InAlP2 (Pmc21), (010) surface, 13.8 Å film by HSE03 -> E_vac − E_CBM 3.74 eV
Ga2Al5 (R-3m), point defect N_i^{0}, 28-site supercell by DFT-PBE -> displacement d_max of the most displaced host atom 0.149 Å
Bi3SbSe3Te3 (Cm), sheet, 1 layer by DFT (LDA) -> IP 5.49 eV
IrPtNi2Si4 (Pm), point defect V_Ni^{0} (site 1 of 2), 32-site supercell by DFT-PBEsol -> average outward breathing displacement of the defect's nearest neighbours -0.019 Å, displacement d_max of the most displaced host atom 0.078 Å
wurtzite MgTe (P63mc), neutral Te vacancy, 36-atom cell, Te-rich by DFT (r2SCAN) -> E_f 4.13 eV
kyanite (Al2SiO5) (P-1), point defect Ga_Si (site 2 of 2), 1-in-4 replacement by DFT (r2SCAN) -> net magnetic moment of the simulation cell (spin only) 1 μB, maximum spin magnetic moment on a single atom 0.417 μB
zinc-blende InSb by DFT-PBEsol -> V/N 34.3 Å^3/atom; vs measured: volume 33.98 Å³/atom (diffraction)
TaP (P-6m2), ε_biaxial = -1.2%, strain plane (0001) by DFT-PBE -> lattice constant a 3.281 Å, lattice parameter c 3.369 Å